DFT results

Q: What does r²SCAN give for Y2Sc3Ni3 [Cmcm]?
A: The volume is 20 Å³ per atom.

Experiment gives CaMn6SiO12 (I41/acd) a volume of 10.52 Å³/atom (diffraction).
Task: estimate the r2SCAN+U result for neltnerite (CaMn6SiO12).
Answer: volume 11 Å³ per atom

Q: What does r²SCAN give for the (121) surface of YZn2 [#74]?
A: The surface energy is 1.2 J/m².

Task: estimate the r2SCAN+U+rVV10 result for Cu3H2Si4CO14 [#2].
Answer: calculated band gap 2.3 eV

Task: estimate the r²SCAN result for Mg3Au2Al5 [#5].
Answer: formation energy -0.3 eV per atom

Task: estimate the LDA result for HfZr2Se4 [#58] (compare: mixture).
Answer: calculated band gap in LDA 0.00 eV

Q: What does r²SCAN give for Ca3Zr2O4 [P-3m1]?
A: The formation energy is -2.8 eV per atom.

Task: estimate the HSE06 result for Ca2AlVO6 [#4].
Answer: calculated least direct gap 3.16 eV

Task: estimate the r2SCAN+rVV10 result for Zn2AlPN4 [Pc].
Answer: volume 10 Å³ per atom

Task: estimate the HSE06 result for V2MoO5 [#15].
Answer: calculated band gap 1.5 eV

Task: estimate the r2SCAN+rVV10 result for Zn2Sc2S5 [#14].
Answer: net magnetic moment 0.0 μB per atom

Task: estimate the r²SCAN result for Zn3MoO5 [#143].
Answer: net magnetic moment 0.0 μB per atom

Task: estimate the r2SCAN+rVV10 result for Li26MgBi9 [P63/mcm] (remark: the magnetic order is undecided).
Answer: net magnetic moment 0.0 μB per atom

Task: estimate the r²SCAN result for Re3Tc5OsGe [Amm2].
Answer: bulk modulus 328 GPa

Task: estimate the r²SCAN result for Sr3YFeN4 [#14].
Answer: calculated least direct gap 0.16 eV

Q: What does r²SCAN give for HfRu5Cu2 [#187]?
A: The density is 12.01 g/cm³, the energy above competing phases is 222 meV/atom, the cohesive energy is 5.70 eV/atom and the states at Fermi level is 0.83 per eV per atom.